[PBE+D3(BJ)] cadmium fluoride, free-standing 2D crystal, 180°-twisted bilayer, F-on-F stacking: E_vac − E_CBM = 5.15 eV
[PET-OMat-S (machine-learned potential)] orthorhombic CaMgAsI (Pmm2, No. 25): average volume per atom = 37.4 Å³/atom
[DFT (LDA)] GeSSe, free-standing 2D crystal, 180°-twisted bilayer, S-on-S stacking: bilayer E_bind per unit area = 0.203 J/m2
[DFT (PBEsol)] Hf4CN3 (C2/m): average volume per atom = 11.6 Å³/atom
[MACE-MPA-0+D3(BJ) (machine-learned potential)] trigonal ordered In0.5Sc0.25Ga0.25N (P3m1, No. 156), (2+2) SL: average volume per atom = 14.2 Å³/atom
[WC] Cu3Sn (P63/mmc): enthalpy of formation = -0.01 eV per atom; vs measured: Cu3Sn (ε): formation enthalpy = -30 kJ/mol
[DFT (PBEsol)] wurtzite CdSe (P63mc): average volume per atom = 28.0 Å³/atom; vs measured: volume = 28.05 Å³/atom (diffraction)
[DFT (LDA)] Sc2TaNbO8 (P-1), 2 + 2 superlattice: theoretical bandgap = 3.83 eV
[DFT (PBEsol)] α-zirconium: average volume per atom = 22.4 Å³/atom; vs measured: volume = 23.28 Å³/atom (diffraction)
[DFT (PBEsol)] orthorhombic TaNbCN (Pmm2, No. 25), (2+2) SL: theoretical bandgap = 0.00 eV
[DFT (PBEsol)] rhombohedral ordered CsPbBr1.5Cl1.5 (R-3m, No. 166), (1+1) SL: theoretical bandgap = 1.55 eV; vs measured: CsPbBr1.5Cl1.5 (alloy, Pnma): band gap = 2.6 eV (diffuse reflectance)
[DFT (LDA)] Pt3Se4Te2, sheet, two layers, parallel, Se over Pt (remark: doubtful): WF = 5.53 eV
[LDA+U] cobalt dioxide, free-standing 2D crystal, bilayer, parallel stacking, O over Co: E_vac − E_CBM = 7.68 eV
[DFT (PBEsol)] hexagonal ordered Mo0.5W0.5Re3 (P-6m2, No. 187), (1+1) SL: density ρ = 19.54 g/cc, avg. NN distance r_NN = 2.724 Å, unit-cell edge length a = 2.757 Å, lattice constant c = 18.04 Å, mean interatomic distance between molybdenum and its 12 nearest neighbouring atoms = 2.774 Å, mean interatomic distance between tungsten and its 12 nearest neighbouring atoms = 2.788 Å
[DFT (r2SCAN)] monoclinic In2Al2P2BiSb (Pm, No. 6), (1+1) SL: N(E) within ~0.4 eV of E_F = 0.134 states/eV per atom
[DFT (PBEsol)] PtAu (Cmmm), 3 + 3 superlattice: average volume per atom = 16.1 Å³/atom
[PET-OMat-S (machine-learned potential)] NbW2CrAsP (Pm), 2 + 2 superlattice: enthalpy of formation = -0.14 eV per atom
[DFT (LDA)] 2H-WSe2 (P63/mmc): average volume per atom = 19.5 Å³/atom; vs measured: volume = 20.15 Å³/atom (diffraction)
[DFT (PBEsol)] tetragonal KLaHf2O6 (P4/mmm, No. 123): density ρ = 7.717 g/cc, avg. NN distance r_NN = 2.197 Å, unit-cell edge length a = 4.064 Å, lattice constant c = 8.221 Å, mean interatomic distance between hafnium and its 6 nearest neighbouring atoms = 2.053 Å
[rVV10] monoclinic ordered GeS0.5Te0.25Se0.25 (Pm, No. 6), (2+2) SL: mean interatomic distance between tellurium and its 3 nearest neighbouring atoms = 2.799 Å, mean interatomic distance between selenium and its 3 nearest neighbouring atoms = 2.633 Å
[DFT (r2SCAN)] Ni4PtGeSi2 (Pmm2), 1 + 1 superlattice (remark: doubtful: it includes the strain energy of another functional's geometry): enthalpy of formation = -0.23 eV per atom
[DFT (LDA)] MnCoSi (P63/mmc): N(E) within ~0.4 eV of E_F = 0.888 states/eV per atom, spin polarization around the Fermi energy = -18.89 %, highest spin moment of any atom = 1.895 μ_B; vs measured: MnCoSi (TiNiSi type, Pnma): ordered moment = 2.6 μB (for Mn)
[PET-OMat-S (machine-learned potential)] monoclinic PdPtNi2Ge4 (Pm, No. 6), (1+1) SL: Hill shear modulus = 50.36 GPa, Hill Young's modulus E_H = 133.9 GPa, maximum zone-centre phonon frequency ω_max of the modelled cell = 246.1 cm⁻¹, ν_H = 0.330, longitudinal sound speed in the polycrystalline material = 4.520 km s⁻¹, v_t (polycrystal) = 2.279 km s⁻¹
[PET-OMat-S (machine-learned potential)] tetragonal TiGaAl2Sb2As2 (P-4m2, No. 115), (2+2) SL: elastic tensor component C44 = 19.73 GPa, maximum zone-centre phonon frequency ω_max of the modelled cell = 322.0 cm⁻¹